w-boron nitride, +2.4% axial strain in the [1$\bar{1}$00] direction
functional: revPBE
volume: 6.1 Å^3/atom
expt.: unstrained BN (F-43m): volume = 5.91 Å³/atom (diffraction)

rock-salt zirconium carbide (space group #225)
functional: DFT-PBEsol
electronic DOS in a window of about ±0.2 eV centered on the Fermi energy: 0.153 states/eV per atom
Fermi velocity averaged over the Fermi surface: 5.631 10⁵ m/s

lithium platinum fluoride (LiPtF$_6$) (space group #148), -0.75% biaxial strain parallel to (0001)
functional: PET-OMat-S (machine-learned potential)
E$_{strain}$: 0.185 meV per atom
direction-averaged in-plane stress σ$_{ip}$ (positive for tension): -0.265 GPa

Cd6Se5Te (space group Cm), +1.6% biaxial strain in the (100) plane
functional: bond-order (force field)
E$_{strain}$: 3.389 meV per atom
direction-averaged in-plane stress σ$_{ip}$ (positive for tension): 1.185 GPa

Cs3NbAl2C3 (space group P-62m), +2.25% shear strain between [1-100] and [11-20]
functional: DFT-PBE
mean nearest-neighbour (NN) spacing: 2.538 Å
distance from carbon to the closest atom in its first coordination shell: 2.035 Å
longest C–X distance (X = first-shell neighbor): 2.105 Å

Ag3 Br1 H5 Li3 (space group #156)
functional: DFT (LDA)
electronic DOS in a window of about ±0.4 eV centered on the Fermi energy: 0.086 states/eV per atom

ScAlN2 (space group P-4m2)
functional: GW (G0W0 from PBE)
calculated band gap E$_g$: 3.17 eV

hafnium molybdenum nitride (HfMoN$_2$) (space group #123), fixed TiMoN$_2$ cell
functional: DFT-PBE
calculated band gap E$_g$: 0.00 eV

tetragonal perovskite PTO
functional: GLLB-SC
hole effective mass (harmonic mean over directions): 0.550 mₑ

Al3B3N4P2 (space group P3m1)
functional: rVV10
electronic DOS in a window of about ±0.4 eV centered on the Fermi energy: 0.145 states/eV per atom

tungsten molybdenum sulfide (W$_3$MoS$_8$) (space group #187)
functional: DFT (LDA)
calculated band gap E$_g$: 0.85 eV
expt.: Mo0.25W0.75S2 (alloy, P63/mmc): band gap = 2.27 eV (1 layer, 300 K, scanning tunnelling spectroscopy)

Hg1 Se1 Sn1 Te1 (space group #46), under an applied pressure of 6 GPa
functional: DFT-PBE
volume: 24.9 Å^3/atom